crystal	symmetry	measured	method	volume [Å³ per atom]
Sr3Pd2Cu	P-3m1	-	r2SCAN meta-GGA	25.7
YBi3Ge3Se9S3	R3c	-	r2SCAN meta-GGA	25.5
NdWN3	Pna2_1	-	HSEsol	12.3
Ti2VO6	Pmn21	-	r2SCAN+U	10.3
SiClF3	R3m	-	r2SCAN+rVV10	18.0
MgZn2P2	P-3m1	-	r2SCAN+rVV10	17.1
Cs2PbGe	P-42c	-	r2SCANh	45.9
Li2Pd2H3	P4/mmm	-	DFT (PBEsol)	8.6
ordered In0.8Ga0.2P	C2	-	HSE06 hybrid DFT	24.5
YAgMgTe3	R3m	-	r2SCAN meta-GGA	32.5
LiCa4GaAs4	Cm	-	r2SCAN meta-GGA	24.2
TlBaLaSi3O9	P-1	-	r2SCAN meta-GGA	15.2
Cs2Hf(O2)F4	C2	-	r2SCAN+rVV10	19.6
NaPbAt3	Imm2	-	r2SCAN+rVV10	41.8
NiGe2	Fm-3m	-	DFT (PBEsol)	15.2
LiY2TaO6	P2_1/c	-	HSE06 hybrid DFT	12.0
SrZn2Sb2	P-3m1	volume 27.06 Å³/atom (diffraction)	r2SCAN meta-GGA	27.2
RbLiScIn3Te6	R3m	-	r2SCAN meta-GGA	30.6
YHf2N	P6_3/mmc	-	r2SCAN meta-GGA	19.2
CsCl-type YSb	Pm-3m	YSb (Fm-3m): volume 29.28 Å³/atom (diffraction)	r2SCAN+rVV10	27.1
Li3InP2	P4_2/nmc	-	HSE06 hybrid DFT	17.8
Ga2Se3	I-42d	Ga2Se3 (Cc): volume 24.56 Å³/atom (diffraction)	HSE06 hybrid DFT	25.0
LiNbO3	Pnma	LiNbO3 (R3c): volume 10.62 Å³/atom (300 K, diffraction)	HSE06 hybrid DFT	10.5
MgHBr	R-3m	-	r2SCAN+rVV10	17.9
MgCdS2	R3m	-	r2SCANh	24.0
Ti2Nb	P-3m1	-	r2SCAN+rVV10	17.4
VO	Pm-3m	VO (Fm-3m): volume 8.74 Å³/atom (diffraction)	r2SCAN meta-GGA	9.9
InV2O6	P-1	-	r2SCAN+U	11.4
Sc2InS4	C2/m	-	r2SCAN meta-GGA	23.4
CrTiN2	R-3m	-	r2SCAN meta-GGA	9.2
BaSbTe3	P212121	volume 35.51 Å³/atom (diffraction)	r2SCAN meta-GGA	36.9
IrTe5	P-3m1	-	vdW-DF-cx	27.6